Simulation summary

At the HSE06 level, CuAuIn4 (P4/mmm, no. 123) shows a volume per atom of 22.5 A^3/atom.
According to rVV10, HfSn2S5Se (Cm) has a volume per atom of 24.2 A^3/atom.
According to r²SCAN, CuBiOTe (P4/nmm) (+1.5% uniaxial strain along [100]) has a volume per atom of 19.7 A^3/atom.
According to DD-r²SCANH, MnCu2SiS4 (Pmn21) has a magnetic moment of 0.62 μB per atom.
At the r²SCAN level, PtIr (Pmmn, no. 59) shows a density ρ of 21.72 g cm⁻³, a nearest-neighbor distance averaged over all atoms of 2.690 Å, a unit cell dimension a of 2.760 Å, a b-axis lattice constant of 3.882 Å, a cell parameter along the c axis of 5.527 Å and an average distance from the Ir site to its 12 nearest neighbors of 2.744 Å.
According to BEEF-vdW, PdPtSi2 (Pmc21) has an electronic density of states near the Fermi level (within about 0.2 eV) of 0.291 states/eV per atom.
According to PBEsol+DMFT, CaVO3 (R-3c, no. 167) has a maximum dynamically screened moment of a d shell in the paramagnetic state of 0.401 μ_B, a maximum equal-time d-shell moment of 1.571 μ_B and a quasi-particle mass in units of the bare band mass of 1.645.
At the mBEEF level, Y4ZnGe3 (P4/mmm, no. 123) (remark: doubtful: it includes the strain energy of another functional's geometry) shows an enthalpy of formation of -0.59 eV atom⁻¹.
At the GAM level, TaP (Pnma) (remark: doubtful: it relaxed to a cell whose proportions differ from the given one's by over 8%; without LO-TO splitting) shows a highest Γ-point phonon frequency of 425 cm^-1. When TaP (I41md) is measured, the highest zone-centre phonon is 411 cm⁻¹ (single crystal, Raman at room temperature).
At the HSE06 level, Mg4SeTe3 (I-42m) shows a calculated minimum direct energy gap of 3.091 eV.
According to HISS, TeO2 (P42/mbc) has a calculated minimum direct energy gap of 5.446 eV. Experimentally, TeO2 (alpha-TeO2 (paratellurite), P41212) has a smallest direct gap of 3.79 eV (powder, diffuse reflectance spectroscopy).
At the PET-MAD-S 1.6 (machine-learned potential) level, InAl3AsBi3 (Amm2) shows an enthalpy of formation of -0.11 eV atom⁻¹.
At the r²SCAN level, Sc2AuGa3 (P3m1) shows a resistivity ρ at 300 K of 36.3 μΩ·cm.
At the optPBE-vdW level, MgHfIr2 (Immm) shows a volume per atom of 16.4 A^3/atom.
According to PET-OMat-S (machine-learned potential), AuInTe4 (C2/m, no. 12) (+3% (001) biaxial strain, out-of-plane dimension fixed) has a lowest Γ-point phonon frequency excluding acoustic modes (imaginary reported as negative) of 30.98 cm^-1.
According to PBEsol, HfTiSi (Fmmm, no. 69) has an enthalpy of formation of -0.73 eV atom⁻¹.
According to HISS, Ba2CoO3 (Immm) (remark: doubtful) has a volume per atom of 16.6 A^3/atom.
According to MACE-MPA-0 (machine-learned potential), W10AgAu (C2/m, no. 12) (constrained to the Ta10AgAu lattice) (remark: without LO-TO splitting) has a highest Γ-point phonon frequency of 112 cm^-1.
At the PBEsol on HSE06 bands with spin–orbit coupling level, GeC (R-3m) (+3% biaxial strain in the (10-10) plane) shows a spherically averaged electron mobility μn (300 K) of 408.8 cm²/(V s), an average electron mobility in the strained plane at room temperature of 468.9 cm²/(V s) and a μe at room temperature (⊥ strained plane) of 288.4 cm²/(V s).
At the PET-MAD-S 1.6 (machine-learned potential) level, ordered Sn0.5Ge0.25Si0.25As (I-42m, no. 121) shows a lowest Γ-point phonon frequency excluding acoustic modes (imaginary reported as negative) of 31.39 cm^-1.
At the PBEsol level, InGa3P3Sb (P3m1) (-0.8% biaxial strain in the (11-20) plane) shows a volume per atom of 23.2 A^3/atom.
At the HSE06 level, Al3Rh3NiPd2Zn3 (Imm2, no. 44) shows an enthalpy of formation of -0.88 eV atom⁻¹.
According to PBEsol, magnesium tantalate (C2/m, no. 12) (remark: without LO-TO splitting) has a highest Γ-point phonon frequency of 853 cm^-1.
According to PET-OMAD-S (machine-learned potential), ordered In0.5Al1.5NAs (P3m1, no. 156) (-0.5% biaxial strain parallel to (11-20)) has a volume per atom of 17.4 A^3/atom.